Simulation summary

With B3LYP, we obtain for hexagonal Ti3SiC2 (P6_3/mmc, No. 194) a net magnetization of 0.00 μB per atom.
With HSE06+D3, we obtain for L12 FePd3 a net magnetization of 1.16 μB per atom. When it is measured, the saturation moment per atom is 1.09 μB (Cu3Au type, 0 K, ordered state).
With RPBE, we obtain for α-NiS (P6_3/mmc, No. 194) a C33 of 153 GPa, a C44 of 12.0 GPa and a C66 of 31.2 GPa.
With r²SCAN, we obtain for antifluorite Mg2Pb a computed direct gap Eg^dir of 0.64 eV.
With optB86b-vdW, we obtain for Ni3Sn-type LaAl3 (P63/mmc) a mean atomic volume of 22.1 Å3/atom.
With PET-MAD (a learned potential that was trained on r2SCAN), at its own relaxed structure and not DFT's, we obtain for half-Heusler HfPdSn (F-43m) a mean atomic volume of 21.0 Å3/atom. When HfPdSn (F-43m) is measured, the volume is 20.83 Å³/atom (diffraction).
Calculations on xenotime YbPO4 with optB86b-vdW yield a mean atomic volume of 11.8 Å3/atom. Experiment gives it a volume of 11.52 Å³/atom (diffraction).
With BLYP, we obtain for CdSb-type ZnSb a bulk elastic modulus of 35 GPa. In the lab, it shows a bulk modulus of 54.8 GPa (roughly, at 300 K, from ultrasonic elastic constants).
Calculations on L12 ScPt3 (Pm-3m) with HSE06 yield a net magnetization of 0.00 μB per atom.
Calculations on alpha-Fe2O3 with MS2 yield a computed band gap of 0.12 eV. When Fe2O3 (R-3c) is measured, the band gap is 2.1 eV (hematite, n-type).
Calculations on orthorhombic CsPbBr3 (Pnma) with optB88-vdW (remark: it relaxed far from the starting structure) yield a bulk elastic modulus of 18 GPa. As measured, CsPbBr3 (Pnma) has a bulk modulus of 17.5 GPa (orthorhombic perovskite, 300 K, high-pressure synchrotron powder XRD).
With PBE, we obtain for B20 CoSi a formation enthalpy of -0.60 eV/atom. In the lab, it shows a formation enthalpy of -24 kcal/mol, or -0.52 eV/atom (FeSi type).
Calculations on tetragonal TmNi2B2C (I4/mmm, No. 139) with r2SCAN+D3 yield a lattice parameter a of 3.450 Å and a c-axis lattice parameter of 10.451 Å. When it is measured, a = 3.487, c = 10.586 Å (295 K, neutron diffraction).
Calculations on orthorhombic KGaSnSe4 (potassium gallium tin selenide) (I222, No. 23) with r²SCAN yield a lattice parameter a of 6.467 Å, a lattice parameter b of 8.302 Å and a c-axis lattice parameter of 8.297 Å.
Calculations on kotoite-type Mg3(BO3)2 with revPBE+D3 yield a static εr of 7.4. When Mg3(BO3)2 (Pnnm) is measured, the static permittivity is 7.2 (powder, microwave dielectric measurement).
Calculations on tetragonal Cu3SbSe4 (I-42m, No. 121) with SCAN yield a C33 of 84.8 GPa, a C44 of 31.9 GPa and a C66 of 29.7 GPa.
Calculations on hexagonal Fe2P with PBE+U (remark: in its own antiferromagnetic order) yield a net magnetization of 0.00 μB per atom. As measured, it has a saturation moment per atom of 0.9567 μB (hexagonal Fe2P type, magnetisation).
Calculations on pyrochlore Y2Ti2O7 (Fd-3m) with PBE+D3 (remark: the highest of several) yield a νLO(Γ) of 712 cm-1.
Calculations on CdCr2S4 thiospinel with PBE+U yield a net magnetization of 0.86 μB per atom. When CdCr2S4 (Fd-3m) is measured, the saturation moment per atom is 0.8286 μB (single crystal, 4.5 K, SQUID magnetometry at 1 T).
With G0W0 from r2SCAN, plus r2SCAN's shift by spin-orbit coupling, we obtain for orthorhombic CaTaO2N (Pmc2_1, No. 26) (r2SCAN-optimized structure) a computed direct gap Eg^dir of 2.93 eV. Measurements on CaTaO2N (perovskite, Pnma) find a band gap of 2.4 eV.
With HSE06+D3, we obtain for chalcopyrite AgGaSe2 (remark: of the electrons alone, at long wavelengths) a refractive index of 2.63 and a birefringence magnitude of 0.0391. In the lab, it shows a refractive index of 2.8 (chalcopyrite) and a size of the birefringence of 0.033 (single crystal, negative uniaxial).
With LAK, we obtain for zincblende GaN a TO phonon frequency at Γ of 541 cm-1. In experiments on it, the zone-centre TO phonon is 558 cm⁻¹ (zincblende, 300 K, Raman scattering).
With PBEsol, we obtain for braunite Mn7SiO12 a spin moment of manganese of 3.81 μB.
Calculations on Heusler Ni2HfAl with BEEF-vdW yield a net magnetization of 0.00 μB per atom.